Calculations on Zn2Ga2O5 in R3m with r²SCAN yield a mass density of 5.94 g cm⁻³, a ΔE vs. competing phases of 89 meV per atom and a cohesive energy of the solid of 4.38 eV per atom.
With r²SCAN, we obtain for Mg5OS4 in I-4m2 a magnetic moment of 0.00 μB/atom.
With r²SCAN, we obtain for nickel orthoborate kotoite a volume of 9.0 A^3/atom. In experiments on Ni3(BO3)2 (Pnnm), the volume is 9.07 Å³/atom (diffraction).
Calculations on brizziite (sodium antimonate) with HSE yield a theoretical minimum direct band gap of 4.86 eV. In experiments on it, the band gap is 3.6 eV (ilmenite).
With r²SCAN, we obtain for 2H-tantalum(IV) sulfide in P6_3/mmc (wavelength: 500, thickness: 10) a red–green coordinate a* of 3, a CIE b* of -8, a C* (CIE L*C*h) of 9, a solar absorptance of a flat surface of 70 %, a light transmittance τ_v of a layer of thickness 10 nm under daylight illumination of 73 % and an energy width of the hyperbolic regime of 0.65 eV.
With r2SCANh, we obtain for Cs2HgSiTe4 in I-42m a theoretical E_g of 1.83 eV.
With r2SCAN+rVV10, we obtain for BiSc3Te2 in Immm a volume of 25.8 A^3/atom.
Calculations on ScZr3 in P6_3/mmc with r²SCAN yield a magnetic moment of 0.00 μB/atom.
With r²SCAN, we obtain for B2AsP in I-42d a magnetic moment of 0.00 μB/atom.
With r²SCAN, we obtain for the (3 1 0) surface of HfW in Pm-3m an electron work function of 3.69 eV.
Calculations on Zn2Ge2AsP3 in C2 with r2SCAN+rVV10 yield a lattice thermal conductivity along the most conductive direction at room temperature (BTE, r2SCAN) of 31.79 W/(m·K) and a fraction of lattice thermal conductivity κ_L retained in 50 nm grains at room temperature in r2SCAN with van der Waals interactions of 22.1 %.
With r²SCAN, we obtain for the (101) surface of ScZr4N4 in C2/m a surface energy of 1.58 J/m2.
With r2SCAN, on the structure from r2SCANh, of the electrons alone, at long wavelengths, we obtain for Hg2Nb2O7 in Fd-3m a refractive index n (r2SCAN) of 2.617 and an optical birefringence from the r2SCAN functional of 0.000.
Calculations on Er3Au3Sb4 in I-43d with HSE (remark: 4f levels left out) yield a theoretical minimum direct band gap of 1.17 eV.
Calculations on Zn2PN3 in Cmc21 with Boltzmann equation in r2SCAN yield a ratio of coherence conductivity κ_c to total lattice thermal conductivity κ_L at room temperature (BTE with the r2SCAN functional) of 0.63 %, a lattice thermal conductivity anisotropy ratio κ_max/κ_min at room temperature (BTE, r2SCAN) of 1.25, a r2SCAN BTE phonon thermal conductivity κ_ph in the direction of poorest heat conduction at room temperature of 26.99 W/(m·K), a mean ratio of phonon line width to phonon frequency at room temperature (DFT-BTE, r2SCAN) of 1.06 %, a κ_l,avg (300 K, phonon BTE, r2SCAN) of 30.21 W/(m·K) and a r2SCAN orientationally averaged lattice thermal conductivity κ_lat for 20 nm grains at room temperature of 4.35 W/(m·K).
With r²SCAN, we obtain for Ti5NbC5 in Cm (spin-orbit: if heavy) a logarithmic moment ω_log of the Eliashberg spectral function at the r2SCAN level, after any spin-orbit correction of 44.9 meV, a product λ⟨ω²⟩ of EPC constant and mean square phonon frequency in r2SCAN, with any SOC correction of 845 meV² and a thermodynamic critical field μ₀H_c(T = 0 K) of 0 mT.
Calculations on the (0 0 1) surface of orthorhombic germanium monosulfide with r2SCAN+D4 yield a surface energy of 0.33 J/m2.
Calculations on Cu2In2SeS3 in C2 with HSE yield a volume of 22.3 A^3/atom.
Calculations on Sr3InRhO6 in R-3c with r2SCAN+rVV10 yield a heat of formation of -2.44 eV per atom.
Calculations on the (0 1 0) surface of Cu3AsSe2S2 in Pmn2_1 with r²SCAN yield a surface energy of 0.21 J/m2.
With r²SCAN, we obtain for MgNiIr in Imma (remark: the magnetic order is undecided) a maximum local magnetic moment of 0.05 Bohr magnetons, a magnetic polarization J of 0.02 T, a magnitude of the spin polarisation of the Fermi-level density of states of 0.00 % and an energy by which FM order is favored over the best competing order of 0.0 meV per magnetic atom.
Calculations on TlSrCl3 in Cmcm with HSE06 with spin-orbit coupling where it matters, over all directions yield an average electron effective mass of 0.65 m0.
Calculations on Nd3CdO in Pm-3m with r²SCAN yield a heat of formation of -1.41 eV per atom.
Calculations on LiGaTeS in Pna2_1 (temperature: 600, bands: hse06, carriers: electrons, doping: 19) with AMSET without the carriers' screening of phonons (r2SCAN's bands fitted to HSE06's, with spin-orbit coupling) yield a Seebeck coefficient calculated with AMSET at 600 K and an electron concentration of 10¹⁹ cm⁻³ of -528 μV/K, a peak n-type thermoelectric power factor S²σ at 600 K from AMSET of 12.9 μW/(cm K²), a maximum n-type power factor along the best axis at 600 K (AMSET) of 14.7 μW/(cm K²), an AMSET peak σS² along the most favourable axis divided by σS² along the least favourable axis at equal n-type doping and 600 K of 1.5 and a peak n-type ZT at 600 K with an assumed lattice thermal conductivity of 0.59.